Simulation summary

We ran LAK on AgC2N3 in Cmcm and found that its average electron effective mass is 0.45 mₑ.
When VNiSi in Pnma is calculated with GGA-PBEsol, the near-Fermi-level density of states (DOS, window half-width ≈ 0.4 eV) is 0.798 states/eV per atom.
When FeCo4Si2 in R-3m is calculated with GGA-PBEsol, the density is 7.392 g/cm^3, the mean distance to the closest neighbouring atom is 2.290 Å, the unit-cell parameter a is 3.812 Å, the c-axis lattice parameter is 18.63 Å and the first-shell ⟨d⟩ at the Co site is 2.458 Å.
We ran r²SCAN on CaSc2O4 in Pnma (10 GPa) and found that its volume per atom is 11.2 Å^3/atom. In the lab, CaSc2O4 (Pnma) at ambient pressure shows a volume of 12.20 Å³/atom (diffraction).
When InGeS3 in C2/m (1.5 GPa) is calculated with GW (G0W0@HSE06), the theoretical smallest direct gap is 2.394 eV.
We ran r2SCAN+SOC on Sc2AsTe in R-3m (+3% uniaxial strain along [11-20], other dimensions held) and found that its near-Fermi-level density of states (DOS, window half-width ≈ 0.2 eV) is 0.499 states/eV per atom and its ⟨v_F⟩ is 4.377 10⁵ m/s.
We ran r²SCAN on HfZrAg in P4/nmm and found that its unit-cell parameter a is 3.227 Å, its c-axis lattice parameter is 11.99 Å, its density is 10.04 g/cm^3, its mean distance to the closest neighbouring atom is 2.997 Å and its minimum Ag–neighbor distance d_min is 2.969 Å.
When YScN2 in R-3m is calculated with GGA-PBEsol, the volume per atom is 12.7 Å^3/atom.
When ScHfAu4Si2 in Amm2 (at the lattice parameters of ScHfPt4Si2) is calculated with GGA-PBEsol, the Debye temperature (elastic) is 288.5 K.
We ran HSE on Mn4N in Pm-3m ((110) plane strained biaxially by +3%, remaining dimensions unchanged) and found that its magnetic moment is 2.79 Bohr magnetons per atom. Experimentally, unstrained Mn4N (Pm-3m) has a saturation moment per atom of 0.192 μB (0 K).
When RbNaMnF5 in Pmmm is calculated with vdW-DF2, the maximum atom-resolved spin moment is 3.584 μ_B.
We ran revTPSS on Au5Sn in R32 (+4.5% [0001]/[1-100] shear strain) (remark: doubtful) and found that its energy relative to the unstrained structure is 4.385 meV per atom.
When TaTi2S2Se4 in Cm is calculated with HSEsol, the near-Fermi-level density of states (DOS, window half-width ≈ 0.2 eV) is 0.342 states/eV per atom.
When MoCoNiSi6 in Imm2 is calculated with GGA-PBEsol, the volume per atom is 13.7 Å^3/atom.
We ran HSE06+D3 on montroydite (HgO) in Pnma (biaxial ε_∥ = -0.8%, (010) plane) and found that its unit-cell parameter a is 6.599 Å, its b-axis lattice constant is 5.767 Å, its c-axis lattice parameter is 3.595 Å, its density is 10.51 g/cm^3, its mean distance to the closest neighbouring atom is 2.028 Å and its shortest Hg–X distance (X in the first shell) is 2.028 Å. As measured, HgO (Pnma) has a = 6.613, b = 5.521, c = 3.522 Å (diffraction, on the paper's own axes). As measured, unstrained HgO (Pnma) has a density of 11.14 g/cm³ (298 K).
When ZrV2Te4 in Cm is calculated with DFT-LDA, the magnetic moment is 0.00 Bohr magnetons per atom.